{"compound": "Al₃GaSb₂As₂", "space_group": "Cmm2, No. 35", "method": "revPBE", "E_form [eV per atom]": -0.29}
{"compound": "(110) intermetallic PtNiGa₂ surface", "space_group": "P4/mmm, No. 123", "system": "6.4 Å film", "method": "DFT (PBEsol)", "remark": "doubtful", "density of states N(E) averaged over approximately E_F ± 0.2 eV [states/eV per atom]": 0.553}
{"compound": "antifluorite Li2Se", "space_group": "Fm-3m", "system": "(111) surface, 10.3 Å film", "method": "DFT (PBEsol)", "surface energy [J m⁻²]": 0.33}
{"compound": "Hf₂ZrVTiN₅", "space_group": "Imm2, No. 44", "method": "DFT (PBEsol)", "density of states N(E) averaged over approximately E_F ± 0.4 eV [states/eV per atom]": 0.453, "spin polarization near the Fermi level [%]": 16.09, "highest spin magnetic moment among all atomic sites [μB]": 0.910, "enthalpy of mixing ΔH_mix from the Immm end members Hf₂Zr₂TiN₅ and Hf₂V₂TiN₅ [meV atom⁻¹]": 5.608}
{"compound": "theta-TaN", "space_group": "P-6m2", "system": "(11-20) surface, 8.8 Å film", "method": "SevenNet-0 (machine-learned potential)", "surface energy [J m⁻²]": 1.97}
{"compound": "magnesium indium aluminum oxide (MgInAlO₄)", "space_group": "R3m, No. 160", "system": "Ge on the Al site, 1 in 4", "method": "PBE+D3", "calculated max. energy gap near E_F [eV]": 2.121, "calculated electronic gap between occupied and empty levels [eV]": 0.000}
{"compound": "Ba₂LaCu₂TlO₇", "space_group": "Pmm2, No. 25", "system": "neutral O-site vacancy (site 4 of 4), 26-atom cell, from the pure elements", "method": "DFT (PBE)", "remark": "doubtful: it includes the strain energy of another functional's geometry", "E_f [eV]": 2.26}
{"compound": "HfZrTi₂Ge₄Si₄", "space_group": "C222, No. 21", "method": "DFT-LDA", "density of states N(E) averaged over approximately E_F ± 0.4 eV [states/eV per atom]": 0.367}
{"compound": "AuCd-type MoPt", "method": "DFT (PBEsol)", "cell volume per atom [Å³/atom]": 14.9}
{"compound": "molybdenum tungsten vanadium oxide (MoWV₂O₈)", "space_group": "P1, No. 1", "method": "r2SCAN meta-GGA", "E_form [eV per atom]": -2.37}
{"compound": "lanthanum ruthenium silicide (LaRu₃Si₂)", "space_group": "P6/mmm, No. 191", "system": "Ba on the La site, 1 in 6", "method": "SCAN", "density of states N(E) averaged over approximately E_F ± 0.4 eV [states/eV per atom]": 0.433}
{"compound": "hafnium cobalt nickel silicide (HfCoNiSi₂)", "space_group": "I4̄m2, No. 119", "method": "DFT (PBE)", "net magnetization [μB/atom]": 0.13}
{"compound": "(101̄0) NiAs-type molybdenum mononitride surface", "space_group": "P6₃/mmc, No. 194", "system": "10.0 Å film", "method": "DFT-LDA", "density of states N(E) averaged over approximately E_F ± 0.4 eV [states/eV per atom]": 0.757}
{"compound": "tantalum rhenium sulfide (TaReS₄)", "space_group": "Pm, No. 6", "system": "atomically thin sheet, 1 layer", "method": "PET-OMat-S+D3(BJ) (machine-learned potential)", "E_form [eV per atom]": -0.88}
{"compound": "gallium aluminum bismuth arsenide (Ga₂Al₂Bi₃As)", "space_group": "Fmm2, No. 42", "method": "PET-OMat-S (machine-learned potential)", "cell volume per atom [Å³/atom]": 30.9}
{"compound": "Sb₄S₃Te₃", "system": "atomically thin sheet", "method": "DFT (PBE)", "lattice parameter a [Å]": 4.125, "lattice parameter b [Å]": 7.145, "thickness d from the bottommost to the topmost atom [Å]": 7.198}
{"compound": "Ga₆TeS₅", "system": "atomically thin sheet", "method": "PBE+D3", "remark": "doubtful", "CBM depth below vacuum [eV]": 4.17}
{"compound": "InGaAlP3", "space_group": "C2221", "system": "(110) surface, 15.9 Å film", "method": "r2SCAN meta-GGA", "ionization energy [eV]": 5.20}
{"compound": "Zr₂SnSiO₈", "space_group": "I4̄m2, No. 119", "method": "SevenNet-0 (machine-learned potential)", "bulk modulus B_0 [GPa]": 183}
{"compound": "alpha-quartz silicon(IV) oxide", "space_group": "P3₁21, No. 152", "method": "SevenNet-l3i5 (machine-learned potential)", "cell volume per atom [Å³/atom]": 13.4, "measured": "volume = 12.54 Å³/atom (diffraction)"}
{"compound": "LaCuSb2", "space_group": "P4/nmm", "method": "PBE+D3", "density of states N(E) averaged over approximately E_F ± 0.2 eV [states/eV per atom]": 0.298}
{"compound": "scandium aluminum gallium oxide (Sc₂AlGaO₆)", "space_group": "R3, No. 146", "method": "SevenNet-0 (machine-learned potential)", "E_form [eV per atom]": -2.98}
{"compound": "hafnium titanium oxide (HfTi₃O₈)", "space_group": "C222, No. 21", "system": "N on the O site (site 2 of 3), 1 in 24", "method": "DFT (PBEsol)", "highest spin magnetic moment among all atomic sites [μB]": 0.474}
{"compound": "Mg₃SbAs", "space_group": "C2/m, No. 12", "method": "DFT (PBE)", "avg. distance from Sb to its 7 NNs [Å]": 2.925, "avg. distance from As to its 7 NNs [Å]": 2.850}
{"compound": "ZrSnS4", "space_group": "C2/m", "system": "sheet, 3 layers", "method": "DFT-LDA", "density of states N(E) averaged over approximately E_F ± 0.2 eV [states/eV per atom]": 0.144}
{"compound": "polar orthorhombic zirconium(IV) oxide", "system": "neutral Zr-site vacancy, 24-atom cell, O-rich", "method": "DFT (PBEsol)", "E_f [eV]": 5.70}
{"compound": "(100) C54 titanium digermanide surface", "system": "3.7 Å film", "method": "r2SCAN+D3(BJ)-ATM", "surface energy [J m⁻²]": 1.65}
{"compound": "TaCrN2", "space_group": "P3m1", "method": "r2SCAN meta-GGA", "cell volume per atom [Å³/atom]": 11.9}
{"compound": "fcc gold", "method": "DFT (PBEsol)", "cell volume per atom [Å³/atom]": 17.0, "measured": "volume = 16.96 Å³/atom (diffraction)"}
{"compound": "(112̄0) CuPt-ordered In₂AsSb surface", "system": "6.7 Å film", "method": "r2SCAN meta-GGA", "CBM depth below vacuum [eV]": 4.41}
{"compound": "Cu2ZnSnS4", "space_group": "I-4", "system": "Al substituting for Sn, 1 in 4", "method": "DFT (PBEsol)", "lattice parameter a [Å]": 5.340, "unit cell dimension c [Å]": 10.75, "average distance from the dopant site to its 4 nearest neighbors [Å]": 2.283, "ΔV/V (per-atom volumes) [%]": -1.788}
{"compound": "hafnium zirconium titanium oxide (HfZr₂TiO₈)", "space_group": "C222, No. 21", "method": "DFT (PBE)", "static k value": 24.6}